Hf1 Ta1 Te6 Zr1 in R3, no. 146; r²SCAN; calculated Eg: 0.00 eV
ordered GaTe0.5Se0.5 in P63mc, no. 186; GW (G0W0@HSE06); calculated Eg: 1.75 eV; vs experiment: GaTe0.5Se0.5 (alloy, monoclinic, C2/m): band gap = 1.8 eV (nanostructure, photoluminescence)